Calculated properties

Task: estimate the HSE06+BSE result for wurtzite BeO (space group P63mc) (+2% biaxial strain in the (10-10) plane, other dimensions held).
Answer: binding energy of the first direct exciton 0.636 eV, E_opt (first bright exciton) 8.470 eV and index of refraction at 589 nm (excitons included) 1.797
When unstrained BeO (P63mc) is measured, the refractive index is 1.73. When unstrained BeO (wurtzite, P63mc) is measured, the exciton binding energy is 175 meV.

Q: What does LDA give for Si2CN4 (space group Aea2)?
A: The volume per atom is 13.1 Å3/atom.

Task: estimate the HSE06 result for TiNiGa (space group I4mm).
Answer: θD from the mean sound velocity 421.5 K

Q: What does vdW-DF2 give for Li2TiN2 (space group P-3m1)?
A: The computed band-gap energy is 0.87 eV.

Task: estimate the rVV10 result for W3MoS4Te4 (space group P3m1) (biaxially strained by -3% in the (0001) plane, cell otherwise fixed) (remark: without LO-TO splitting).
Answer: highest phonon wavenumber at q = 0 (without LO–TO splitting) 408 cm-1

Task: estimate the r²SCAN+D4 result for RbAgF2 (space group R-3m) (remark: doubtful: it includes the strain energy of another functional's geometry).
Answer: formation energy per atom -1.95 eV/atom

Q: What does MS-PBEl give for Ba2TlIO6 (space group R-3)?
A: The hole eff. mass (directional harmonic avg.) is 1.253 m_0.

Task: estimate the PET-OMat-S (machine-learned potential) result for Y4PAsBi2 (space group P2/m) (at the lattice parameters of Sc4PAsBi2).
Answer: lowest optical phonon frequency at Γ (imaginary shown as negative) 70.53 cm-1

Task: estimate the PBEsol+DMFT result for WPtRh (space group I4mm).
Answer: highest long-lived on-site d-electron moment in the paramagnetic (PM) phase 0.067 μB, maximum instantaneous local moment of a d shell 1.263 μB and effective mass enhancement 1.058

Q: What does r2SCAN give for Ga2Al5As2Sb5 (space group R3m)?
A: The a is 4.260 Å, the lattice parameter c is 73.13 Å, the ρ_calc is 4.477 g/cm^3 and the mean nearest-neighbour (NN) spacing is 2.576 Å.

Task: estimate the PET-OMAD-S (machine-learned potential) result for CuYGe (space group P63mc).
Answer: volume per atom 18.3 Å3/atom

Q: What does MACE-MPA-0 (machine-learned potential) give for Cs2CdS2 (space group Ibam) (-1.6% isotropic strain within the (010) plane)?
A: The E_strain is 2.382 meV per atom and the mean in-plane normal stress in the tension-positive convention is -0.670 GPa.

Q: What does r²SCAN+D3(BJ) give for platinum disulphide (space group R-3m) (-2.4% isotropic strain within the (0001) plane)?
A: The volume per atom is 18.9 Å3/atom.
When unstrained PtS2 (P-3m1) is measured, the volume is 18.26 Å³/atom (diffraction).

Task: estimate the PET-OMAD-S (machine-learned potential) result for K3Cu3P2 (space group R-3m).
Answer: formation energy per atom -0.30 eV/atom

Task: estimate the PET-OMat-S (machine-learned potential) result for Sc4Ag4Al3In (space group Imm2).
Answer: S-wave velocity of the polycrystalline material 2.667 km s⁻¹ and θD from the mean sound velocity 328.1 K

Task: estimate the r2SCAN result for Zn5Cu4 (space group I4/mmm) (under an applied pressure of 8 GPa).
Answer: ΔV/V0 -5.296 %